DFT results

Task: estimate the rigid-ion Morse (force field) result for Sr2ZrSnO6 [#83] ((110)-plane biaxial strain: -1%).
Answer: ΔE vs. the undeformed cell 3.370 meV atom⁻¹ and direction-averaged in-plane stress σip (positive for tension) -4.015 GPa

Q: What does DFT-PBE give for Ho2Pr2Ni13B4 [#65]?
A: The average volume per atom is 13.7 A^3/atom.

Q: What does DFT-PBEsol give for TiWC2 [#25]?
A: The ΔEf is -0.15 eV per atom.

Q: What does DFT (LDA) give for RhCu2 [#139]?
A: The average volume per atom is 11.8 A^3/atom.

Q: What does rev-vdW-DF2 give for HfVS4 [P-3m1] (-2.4% biaxial strain in the (0001) plane)?
A: The direction-averaged in-plane stress σip (positive for tension) is -4.138 GPa.

Q: What does DFT-PBE give for ordered Zr0.25Ti0.75O2 [#65] ((010)-plane biaxial strain: -2.4%)?
A: The calculated band gap Eg is 2.02 eV.

Task: estimate the DFT-PBE result for AsGa3N4 [#156].
Answer: ΔEf -0.02 eV per atom

Task: estimate the PET-OMAD-S (machine-learned potential) result for GaBAsSb [#160] (under 7.5 GPa pressure).
Answer: average volume per atom 17.8 A^3/atom

Q: What does rigid-ion Morse (force field) give for CoCr2O4 [#216] ((111)-plane biaxial strain: -1.5%)?
A: The ΔE vs. the undeformed cell is 5.058 meV atom⁻¹ and the direction-averaged in-plane stress σip (positive for tension) is -5.242 GPa.

Task: estimate the SevenNet-l3i5+D3(BJ) (machine-learned potential) result for ordered W0.5Mo0.5SSe [#156] (+2.4% biaxial strain parallel to (0001), zero out-of-plane strain).
Answer: ΔE vs. the undeformed cell 15.02 meV atom⁻¹ and direction-averaged in-plane stress σip (positive for tension) 5.106 GPa

Task: estimate the DFT-PBEsol result for Zr2WGe6 [#21] ([100]–[010] shear strain: +4.5%).
Answer: density of states N(E) averaged over approximately EF ± 0.2 eV 0.282 states/eV per atom, ΔE vs. the undeformed cell 11.16 meV atom⁻¹ and shear stress τ 4.847 GPa

Task: estimate the SevenNet-0 (machine-learned potential) result for Li2VScO4 [P2/m] (remark: without LO-TO splitting).
Answer: highest optical phonon frequency at Γ 522 cm-1

Q: What does DFT (r2SCAN) give for Sc2InN3 [I4/mmm] (-0.75% uniaxial strain along [110])?
A: The average volume per atom is 11.9 A^3/atom.

Q: What does PBE+D2 give for Nb2O5 [I4/mmm] (remark: doubtful: it includes the strain energy of another functional's geometry)?
A: The E − E(Pmm2) is 136.2 meV atom⁻¹.

Q: What does rSCAN give for hexagonal diamond Si [#194]?
A: The average volume per atom is 20.1 A^3/atom.
In experiments on Si (Fd-3m), the volume is 20.02 Å³/atom (298 K, diffraction).

Q: What does DFT-PBE give for Ti2WMoSi4 [Pm]?
A: The average volume per atom is 14.6 A^3/atom.

Q: What does r2SCAN+rVV10 give for MoVS4 [#187]?
A: The magnetization M is 0.16 μB per atom.

Task: estimate the SCAN result for calcite-type MnCO3 (remark: not the ground state).
Answer: magnetization M 1.00 μB per atom

Task: estimate the DFT-PBE result for Hf6V3W4P [#194].
Answer: average volume per atom 18.5 A^3/atom

Q: What does DFT-PBE give for cubic PbZrO3 [Pm-3m] (started as Pmmm)?
A: The D_calc is 7.840 g/cm3, the average nearest-neighbour interatomic distance is 2.267 Å, the unit cell dimension a is 4.186 Å and the smallest separation between any lead atom and another atom is 2.960 Å.
Experimentally, it has a density of 7.9826 g/cm³ (cubic perovskite, 520 K, X-ray density from lattice constant) and a = 4.16 Å (cubic perovskite, paraelectric, 523 K).

Task: estimate the rVV10 result for Ga2NP [P-3m1] (at 3 GPa).
Answer: density of states N(E) averaged over approximately EF ± 0.2 eV 0.259 states/eV per atom

Q: What does PBE+D3(BJ) give for ZrSnCl8 [#3]?
A: The average volume per atom is 27.5 A^3/atom.

Q: What does MACE-MPA-0 (machine-learned potential) give for ordered Na0.5Li0.5Te [#194]?
A: The average volume per atom is 30.4 A^3/atom.

Q: What does DFT-PBE give for Si3CGe2 [P3m1] (-4.5% biaxial strain in the (0001) plane, other dimensions held)?
A: The density of states N(E) averaged over approximately EF ± 0.2 eV is 0.229 states/eV per atom.